DFT results

r2SCAN+rVV10 gives SnHfMoS$_6$ (No. 156) (pressurized to 2 GPa) a lattice parameter along the a axis of 3.501 angstrom, a c lattice constant of 16.99 angstrom, a mass per unit volume of 5.392 g/cm^3, an average nearest-neighbor distance of 2.498 angstrom, a shortest Hf nearest-neighbour distance of 2.509 angstrom and a distance from hafnium to the furthest atom in its first coordination sphere of 2.510 angstrom.

r²SCAN gives Ta4FeP (P4/mcc) (+2.4% biaxial strain in the (001) plane) a lattice parameter along the a axis of 6.222 angstrom, a c lattice constant of 4.977 angstrom, a mass per unit volume of 13.97 g/cm^3, an average nearest-neighbor distance of 2.552 angstrom, a shortest Ta nearest-neighbour distance of 2.584 angstrom and a distance from tantalum to the furthest atom in its first coordination sphere of 3.386 angstrom. When unstrained Ta4FeP (Nb4CoSi type, P4/mcc) is measured, a = 6.101, c = 5.006 Å (X-ray diffraction) and the density is 14.45 g/cm³ (X-ray density, X-ray diffraction).

r²SCAN predicts that rock-salt HfN (Fm-3m) (+1.2% uniaxial strain along [111]) has a lattice parameter along the a axis of 4.533 angstrom, a mass per unit volume of 13.73 g/cm^3, an average nearest-neighbor distance of 2.266 angstrom, a shortest Hf nearest-neighbour distance of 2.266 angstrom, a distance from hafnium to the furthest atom in its first coordination sphere of 2.266 angstrom and an average lateral strain of -0.359 %. Measurements on unstrained HfN (Fm-3m) find a density of 13.84 g/cm³. Measurements on unstrained HfN (fcc, Fm-3m) find a = 4.52 Å.

GGA-PBEsol gives HfRh$_6$Sn (No. 123) a lattice parameter along the a axis of 3.904 angstrom, a c lattice constant of 7.791 angstrom, a mass per unit volume of 12.79 g/cm^3 and an average nearest-neighbor distance of 2.754 angstrom.

GGA-PBEsol gives YMn2SnSi (#107) (+1% uniaxial strain along [110]) a lattice parameter along the a axis of 3.957 angstrom, a c lattice constant of 11.15 angstrom, a mass per unit volume of 6.574 g/cm^3, an average nearest-neighbor distance of 2.525 angstrom, a shortest Si nearest-neighbour distance of 2.337 angstrom and a distance from silicon to the furthest atom in its first coordination sphere of 2.337 angstrom.

HSE06+D3 predicts that CSe$_2$ (No. 64) has a lattice parameter along the a axis of 6.983 angstrom, a unit cell dimension b of 5.968 angstrom, a c lattice constant of 9.489 angstrom, a mass per unit volume of 2.855 g/cm^3 and an average nearest-neighbor distance of 1.688 angstrom.

GGA-PBEsol gives CrCoPt2 (P4/mmm) (+3% biaxial strain in the (001) plane) (remark: doubtful) a lattice parameter along the a axis of 3.903 angstrom, a c lattice constant of 3.581 angstrom, a mass per unit volume of 15.26 g/cm^3, an average nearest-neighbor distance of 2.648 angstrom, a shortest Pt nearest-neighbour distance of 2.648 angstrom and a distance from platinum to the furthest atom in its first coordination sphere of 2.760 angstrom. Measurements on unstrained CrCoPt2 (P4/mmm) find a = 3.819, c = 3.746 Å (diffraction).

r2SCAN+D3(BJ) gives C24H22N2O4 (P-1) a lattice parameter along the a axis of 4.990 angstrom, a c lattice constant of 16.14 angstrom, a mass per unit volume of 1.429 g/cm^3, an average nearest-neighbor distance of 1.154 angstrom, a shortest H nearest-neighbour distance of 1.079 angstrom and a distance from hydrogen to the furthest atom in its first coordination sphere of 1.094 angstrom.

HSE gives Sc$_5$AgS$_8$ (No. 216) ((111) plane strained biaxially by -0.5%) a lattice parameter along the a axis of 10.72 angstrom, a mass per unit volume of 3.176 g/cm^3, an average nearest-neighbor distance of 2.496 angstrom, a shortest Sc nearest-neighbour distance of 2.466 angstrom, a distance from scandium to the furthest atom in its first coordination sphere of 2.660 angstrom and an out-of-plane strain normal to (111) of 0.470 %.

r²SCAN predicts that PtCoO$_2$ (No. 166) (under uniaxial strain of -1% in the [1$\bar{1}$00] direction) has a lattice parameter along the a axis of 2.803 angstrom, a c lattice constant of 17.82 angstrom, a mass per unit volume of 11.66 g/cm^3, an average nearest-neighbor distance of 1.916 angstrom, a shortest Co nearest-neighbour distance of 1.888 angstrom and a distance from cobalt to the furthest atom in its first coordination sphere of 1.894 angstrom. As measured, unstrained PtCoO2 (delafossite, R-3m) has a = 2.823, c = 17.808 Å (hexagonal setting, powder XRD).

r²SCAN predicts that Sr$_2$BiI (No. 166) (ordering with P2/m symmetry, 50% of pairs unlike) has a lattice parameter along the a axis of 4.890 angstrom, a c lattice constant of 24.05 angstrom, a mass per unit volume of 5.132 g/cm^3 and an average nearest-neighbor distance of 3.384 angstrom.

HSE predicts that InGaS3 (P61) (-4.5% uniaxial strain along [0001]) has a lattice parameter along the a axis of 6.885 angstrom, a c lattice constant of 17.32 angstrom, a mass per unit volume of 3.934 g/cm^3, an average nearest-neighbor distance of 2.315 angstrom, a shortest Ga nearest-neighbour distance of 2.256 angstrom and a distance from gallium to the furthest atom in its first coordination sphere of 2.295 angstrom. Experimentally, unstrained InGaS3 (P61) has a = 6.631, c = 17.929 Å (single crystal, 100 K, single-crystal X-ray diffraction).

GGA-PBEsol gives Al$_2$PAs (No. 31) (under uniaxial strain of +1.2% in the [010] direction) a lattice parameter along the a axis of 3.921 angstrom, a unit cell dimension b of 13.78 angstrom, a c lattice constant of 6.446 angstrom, a mass per unit volume of 3.048 g/cm^3, an average nearest-neighbor distance of 2.397 angstrom and a shortest As nearest-neighbour distance of 2.441 angstrom.

r2SCAN+D3(BJ) gives C4H12Sb10S8 (P-1) (at 2 GPa) a lattice parameter along the a axis of 6.946 angstrom, a unit cell dimension b of 9.376 angstrom, a c lattice constant of 10.11 angstrom, a mass per unit volume of 4.120 g/cm^3 and an average nearest-neighbor distance of 1.812 angstrom.

rVV10 predicts that UO2Br (Cmcm) has a lattice parameter along the a axis of 4.169 angstrom, a unit cell dimension b of 20.17 angstrom, a c lattice constant of 4.023 angstrom, a mass per unit volume of 6.869 g/cm^3, an average nearest-neighbor distance of 2.335 angstrom and a shortest Br nearest-neighbour distance of 2.983 angstrom. Experimentally, it has a = 4.106, b = 20.2, c = 3.98 Å (diffraction, on the paper's own axes).

r²SCAN predicts that MoWTl$_2$O$_8$ (No. 71) has a lattice parameter along the a axis of 6.241 angstrom, a unit cell dimension b of 7.062 angstrom, a c lattice constant of 7.184 angstrom, a mass per unit volume of 8.564 g/cm^3 and an average nearest-neighbor distance of 1.971 angstrom.

r²SCAN predicts that Ta$_2$Nb$_2$CN$_3$ (No. 8) has a lattice parameter along the a axis of 12.22 angstrom, a unit cell dimension b of 2.996 angstrom, a c lattice constant of 5.185 angstrom, a mass per unit volume of 11.61 g/cm^3, an average nearest-neighbor distance of 2.202 angstrom and an angle β between the conventional lattice vectors a and c of 115.0 deg.

GGA-PBEsol predicts that MgSn2HgSe4 (P2/m) has a lattice parameter along the a axis of 7.011 angstrom, a unit cell dimension b of 4.079 angstrom, a c lattice constant of 7.185 angstrom, a mass per unit volume of 6.708 g/cm^3, an average nearest-neighbor distance of 2.833 angstrom and an angle β between the conventional lattice vectors a and c of 110.4 deg.

HSE gives Ag$_2$MoO$_4$ (No. 227) a lattice parameter along the a axis of 9.385 angstrom, a mass per unit volume of 6.038 g/cm^3 and an average nearest-neighbor distance of 1.978 angstrom. In the lab, it shows a = 9.28 Å (H1_1 (spinel type), diffraction) and a density of 6.18 g/cm³.

r2SCAN+D3(BJ) predicts that WMo$_2$TiSe$_8$ (No. 156) (under uniaxial strain of +3.6% in the [11$\bar{2}$0] direction) has a lattice parameter along the a axis of 3.345 angstrom, a c lattice constant of 25.73 angstrom, a mass per unit volume of 6.875 g/cm^3, an average nearest-neighbor distance of 2.524 angstrom, a shortest Mo nearest-neighbour distance of 2.521 angstrom and a distance from molybdenum to the furthest atom in its first coordination sphere of 2.555 angstrom.

r²SCAN predicts that MgTi$_2$TaO$_6$ (No. 146) ((0001) plane strained biaxially by -0.8%) has a lattice parameter along the a axis of 5.120 angstrom, a c lattice constant of 13.95 angstrom, a mass per unit volume of 6.241 g/cm^3, an average nearest-neighbor distance of 2.008 angstrom, a shortest O nearest-neighbour distance of 1.974 angstrom and a distance from oxygen to the furthest atom in its first coordination sphere of 2.132 angstrom.

r²SCAN gives SrCaPt$_4$Sb$_4$ (No. 99) a lattice parameter along the a axis of 4.680 angstrom, a c lattice constant of 10.53 angstrom, a mass per unit volume of 10.04 g/cm^3, an average nearest-neighbor distance of 2.798 angstrom, a shortest Sb nearest-neighbour distance of 2.593 angstrom and a distance from antimony to the furthest atom in its first coordination sphere of 2.705 angstrom.

r²SCAN predicts that LiCuAg$_3$Zn$_4$ (No. 44) ((010) plane strained biaxially by +0.5%) has a lattice parameter along the a axis of 3.977 angstrom, a unit cell dimension b of 8.093 angstrom, a c lattice constant of 8.257 angstrom, a mass per unit volume of 8.191 g/cm^3, an average nearest-neighbor distance of 2.617 angstrom and a shortest Li nearest-neighbour distance of 2.603 angstrom.

GGA-PBEsol predicts that Ru4NiSi5 (C2/m) has a lattice parameter along the a axis of 12.15 angstrom, a unit cell dimension b of 4.109 angstrom, a c lattice constant of 5.036 angstrom, a mass per unit volume of 8.252 g/cm^3, an average nearest-neighbor distance of 2.476 angstrom and an angle β between the conventional lattice vectors a and c of 105.0 deg.